DFT results

r²SCAN+D3(BJ) gives CTe2 (R-3m, rhombohedral) a theoretical E_g^dir of 1.353 eV.

r2SCAN gives FeNi9Cu2 (P4/mmm, tetragonal) ([001] axis strained uniaxially by +1.2%) a DOS within ~0.4 eV of E_F of 0.896 states/eV per atom, a spin polarization near the Fermi level of -64.86 %, a maximum site-projected spin moment of 3.128 Bohr magnetons, a total energy per atom referenced to zero strain of 0.479 meV/atom and a uniaxial tensile stress (negative in compression) of 1.376 GPa.

MS2 gives SeOH2 (Pca2_1, orthorhombic) a theoretical E_g^dir of 2.809 eV.

mTASK predicts that L12 CoPt3 (+1% equibiaxial strain in (110)) (remark: doubtful: the run may have ended in a false, metastable or unconverged electronic or spin state) has a DOS within ~0.2 eV of E_F of 1.252 states/eV per atom, a Fermi velocity averaged over the Fermi surface of 3.388 10⁵ m/s, a spin polarization near the Fermi level of -57.64 % and a maximum site-projected spin moment of 2.361 Bohr magnetons. As measured, unstrained CoPt3 (Pm-3m) has an ordered moment of 1.64 μB (for Co, polarized neutron diffraction).